According to GGA-PBEsol, MgHf2Nb [Pmm2] has an energy of formation of 0.2 eV/atom.
According to GGA-PBEsol, HgAs2O6 [P-31m] has a volume of 12 Å³/atom. Experiment gives it a volume of 11.28 Å³/atom (293 K, diffraction).
According to DFT-LDA, a free-standing 2D crystal of SnS has a mean electron mass of 0.95 m_e.
According to GGA-PBE, LuNi2P2C [I4/mmm] has an energy of formation of -0.5 eV/atom.
At the GFN1-xTB (tight binding) level, SnSi3C4 [P-43m] (under biaxial strain of +1% in the (111) plane, other dimensions fixed) shows a calculated band gap of 2.1 eV.
At the GGA-PBEsol level, AlB2N2P [Cm] shows a volume of 12 Å³/atom.
According to r²SCAN, cotunnite-type TiO2 [Pnma] has a volume of 9 Å³/atom. When TiO2 (P42/mnm) is measured, the volume is 10.41 Å³/atom (diffraction).
According to GGA-PBEsol, a free-standing 2D crystal of Mo2S3Se (+1% in-plane biaxial strain) has an energy relative to the unstrained cell of 2.672 meV/atom and a mean in-plane stress, positive in tension of 1.597 N/m.
At the GGA-PBEsol level, GaAlB2N4 [Cm] (Cm chemical order, 54% hetero-pairs) shows a lattice constant a of 10.51 Å, a lattice constant b of 2.827 Å, a lattice constant c of 5.015 Å, a density of 4.380 g/cm³ and a mean distance to the nearest neighbour of 1.666 Å.
At the GGA-PBE level, Ag2Cl [P-3m1] shows a volume of 20 Å³/atom.
At the GGA-PBE level, Mn3Ni3Sn2 [Pm] (+2.4% uniaxial strain along [100]) shows a longest distance from Mn to its first shell of neighbours of 3.075 Å and a mean transverse strain of -0.722 %.
At the PBE0 level, tetragonal CsPb2Cl5 [I4/mcm] shows a calculated band gap of 5.5 eV. As measured, it has an optical gap of 4.27 eV (tetragonal layered, optical absorption).
At the MACE-MPA-0 (machine-learned potential) level, CaPbHf2O6 [P4mm] shows an energy of formation of -3.1 eV/atom.
At the PBE+U level, Gd3SbO7 [Cmcm] shows a net moment of 0.0 μB/atom.
At the GGA-PBE level, Ni9Al3C [P4/mmm] shows a density of states within about 0.4 eV of the Fermi level of 0.640 states/eV per atom.
At the r²SCAN level, Sn2Si4C3Ge3 [Cm] shows a shortest distance from C to its first shell of neighbours of 1.898 Å and a longest distance from C to its first shell of neighbours of 2.291 Å.
At the MACE-MPA-0 (machine-learned potential) level, YSc6InN8 [Pmm2] shows a volume of 12 Å³/atom.
At the r²SCAN level, CaPbHfTiO6 [Pm] (external pressure of 6 GPa) (remark: doubtful) shows a mean electron mass of 1.05 m_e.
At the PET-OMat-S+D3(BJ) (machine-learned potential) level, In2SeS [P63mc] shows an elastic constant C44 of 10.06 GPa.
At the PBE+D3(BJ) level, Ta4S3Se5 [Pm] (-1% (001) biaxial strain) (remark: doubtful) shows a density of states within about 0.4 eV of the Fermi level of 0.628 states/eV per atom.
According to r²SCAN, zinc-blende TiC [F-43m] has a shear modulus (Hill average) of 46.66 GPa, a Young's modulus (Hill average) of 128.4 GPa, an elastic constant C11 of 207.7 GPa, an elastic constant C12 of 154.9 GPa and an elastic constant C44 of 68.40 GPa. Experimentally, TiC (Fm-3m) has a Young's modulus of 450 GPa. Experimentally, TiC (cubic, Fm-3m) has a shear modulus of 182 GPa (polycrystal, 293 K).
At the r²SCAN level, SrZrSi2 [Amm2] shows a density of states at the Fermi level of 0.466 states/eV per atom and a mean Fermi velocity of 4.303 10⁵ m/s.
At the GGA-PBEsol level, SnSiGe2 [R3m] (remark: doubtful: it includes the strain energy of another functional's geometry) shows an energy of formation of 0.1 eV/atom.
At the revPBE level, Ga4P3Bi [P-4m2] (remark: doubtful) shows a density of states within about 0.2 eV of the Fermi level of 0.023 states/eV per atom.